DFT results

Li2ScZrSb8O15N (C2) | r²SCAN+rVV10 | magnetization M 0.00 μ_B/atom
Mg₂VO₃ (magnesium vanadium oxide) (Fddd) | r²SCAN+U | modulus of rigidity (G) 124 GPa | Young's modulus 300 GPa
Li-Cd-Zn-Bi compound Li₂CdZnBi₂ (P4̄m2) | Meep, on r²SCAN+rVV10 | wire-grid PER at 365 nm 51.1 dB | wire-grid polarizer transmittance at 365 nm 59 %
Rb₂Hf₃O₈ (P2₁/m) | HSE06 hybrid DFT | ΔEf -2.83 eV/atom
Ba2Sc2O5 (P4/mmm) | a fit to the RPA's screening (on r²SCAN's bands) | screening wave vector 1.39 Å⁻¹
delafossite silver indium oxide (R3̄m) | r2SCAN meta-GGA | modulus of rigidity (G) 32 GPa | Young's modulus 88 GPa
(0 1 0) ordered Hg₀.₂₅Zn₀.₇₅Te surface (Pmn2₁) | r²SCAN+rVV10 | ionization energy 5.31 eV
Zr7NbMo (R3), (10-10) surface | r2SCAN meta-GGA | E_surf 1.77 J m-2
Hf₂Ti₃RhSb₃ (hafnium titanium rhodium antimonide) (P6₃/mcm), (101̄0) surface plane | DFT (PBEsol) | E_surf 1.25 J m-2
VSiO(PO4)2 (P4/ncc) | r²SCAN+U | calculated E_gap 2.61 eV
(011̄5) SiSF₈ surface (R3m) | r²SCAN+rVV10 | E_surf 0.11 J m-2
skutterudite-type nickel triphosphide, spin-orbit: if heavy | phonons alone in r²SCAN, at 300 K | r2SCAN electron-phonon resistivity at 300 K, SOC-corrected where applicable 65.44 uOhm cm | r2SCAN electron mean free path at 300 K, including any spin-orbit correction 3.8 nm
NaCuSiS3 (Cc), (100) surface | r2SCAN meta-GGA | E_surf 0.20 J m-2
copper germanium telluride (Cu₂GeTe₃) (Pm) | r²SCAN+rVV10 | magnetization M 0.00 μ_B/atom
rock-salt tantalum carbide (Fm3̄m) | r2SCAN meta-GGA | volume per atom 11.1 Å3/atom; vs lab value: volume = 11.04 Å³/atom (diffraction)
Ti2NbCN2 (P63mc) | r2SCAN meta-GGA | volume per atom 10.1 Å3/atom